DFT results

We ran PBEsol on RuAu (P-3m1) and found that its volume per atom is 15.3 A^3/atom.

When Sr<sub>2</sub>CdI<sub>6</sub> (P-31m) (1.5 GPa) is calculated with r2SCAN+D3(BJ), the volume per atom is 39.3 A^3/atom.

When In4AlAs2NSb2 (Cm) is calculated with HSE06 (remark: doubtful: it includes the strain energy of another functional's geometry), the enthalpy of formation is -0.12 eV atom⁻¹.

We ran PBEsol on MgCd<sub>5</sub>Te<sub>6</sub> (Pm) and found that its largest normal-mode wavenumber at the simulation cell's Brillouin-zone center is 250.1 1/cm and its excess enthalpy over a mechanical mixture of R3m MgTe and R3m CdTe is 1.246 meV per atom.

We ran MS-PBEl on L12 CrNi<sub>3</sub> and found that its net spin moment is 0.55 μ_B/atom.

When InGa<sub>2</sub>AlAs<sub>4</sub> (P3m1) is calculated with PBEsol, the minimum optical phonon frequency ω<sub>min</sub> at the Γ point (imaginary modes negative) is 39.35 1/cm.

When orthorhombic Bi<sub>2</sub>S<sub>3</sub> is calculated with vdW-DF2, the enthalpy of formation is -0.48 eV atom⁻¹. In the lab, it shows a formation enthalpy of -143.1 kJ/mol (298 K, tabulated standard enthalpy of formation).

We ran r2SCAN+D3(BJ)-ATM on ZrWAlC (P-3m1) and found that its volume per atom is 15.0 A^3/atom.

When Na<sub>2</sub>YKI<sub>5</sub>Br (P1) (in the unit cell of Na<sub>2</sub>YAgI<sub>5</sub>Br) is calculated with HSE06, the calculated lowest direct bandgap is 4.503 eV.

When TaCoIr<sub>2</sub> (I-4m2) is calculated with HSE06 (remark: without LO-TO splitting), the ω<sub>max</sub>(Γ) is 204 1/cm.

We ran PBEsol on Rh<sub>4</sub>Ga<sub>3</sub>Ge (P4/mmm) and found that its elastic stiffness constant C<sub>33</sub> is 245.7 GPa, its elastic stiffness constant C<sub>44</sub> is 66.13 GPa, its ν (Hill average) is 0.369, its longitudinal wave velocity of the polycrystalline aggregate is 5.201 km/s, its transverse acoustic velocity v<sub>T</sub> in polycrystalline form is 2.368 km/s and its θ<sub>D</sub>^el is 333.1 K.

When WTiN (P2/m) is calculated with HSE06, the calculated VBM–CBM gap is 0.00 eV.

When Ni<sub>3</sub>Al<sub>2</sub>Si (P4/mmm) is calculated with r2SCAN, the enthalpy of formation is -0.58 eV atom⁻¹.

We ran r2SCAN on Sn5S3Se2 (C2/m) and found that its enthalpy of formation is -0.41 eV atom⁻¹.

We ran r2SCAN+rVV10 on CdSnGe<sub>2</sub>O<sub>6</sub> (R3) and found that its enthalpy of formation is -1.61 eV atom⁻¹.

When KTiO<sub>3</sub> (C2/m) is calculated with r2SCAN, the volume per atom is 12.3 A^3/atom.

We ran SevenNet-0 (machine-learned potential) on NbPdSi (P63/mmc) and found that its VRH shear modulus G is 55.24 GPa, its polycrystalline Young's modulus (Hill) is 151.5 GPa, its elastic stiffness constant C<sub>11</sub> is 313.4 GPa, its elastic stiffness constant C<sub>12</sub> is 207.6 GPa, its elastic stiffness constant C<sub>13</sub> is 147.7 GPa and its elastic stiffness constant C<sub>33</sub> is 208.0 GPa.

When LiLa<sub>2</sub>RuO<sub>6</sub> (C2/m) is calculated with HSEsol (remark: not the ground state), the reciprocal of the direction-averaged inverse hole effective mass is 1.947 m₀, the VRH shear modulus G is 48.92 GPa, the polycrystalline Young's modulus (Hill) is 129.7 GPa, the max. atomic spin moment m<sub>s</sub> is 1.779 Bohr magnetons, the ν (Hill average) is 0.326 and the longitudinal wave velocity of the polycrystalline aggregate is 5.259 km/s. In experiments on LiLa2RuO6 (P21/c), the ordered moment is 2.2 μB (powder, for Ru, neutron diffraction).

When NbNi<sub>4</sub> (I4/m) is calculated with PBEsol, the near-Fermi-level density of states (DOS, window half-width ≈ 0.2 eV) is 1.177 states/eV per atom, the VRH shear modulus G is 81.64 GPa, the polycrystalline Young's modulus (Hill) is 219.1 GPa, the elastic stiffness constant C<sub>11</sub> is 318.8 GPa, the elastic stiffness constant C<sub>12</sub> is 175.4 GPa and the elastic stiffness constant C<sub>13</sub> is 197.5 GPa.

We ran SevenNet-0 (machine-learned potential) on Cu<sub>2</sub>AgAu (P2/m) and found that its volume per atom is 15.2 A^3/atom.

When KYSe2 (R3m) is calculated with r2SCANh, the calculated VBM–CBM gap is 3.04 eV.

We ran HSE06 on FeCo<sub>4</sub>Ge<sub>3</sub> (P4/mmm) and found that its net spin moment is 1.04 μ_B/atom.

We ran GLLB-SC on Sr<sub>4</sub>SeS<sub>3</sub> (Pm-3m) and found that its electron band mass is 0.45 m₀.

When MgCd<sub>4</sub>Se<sub>5</sub> (I-4m2) is calculated with LDA, the electron band mass is 0.07 m₀.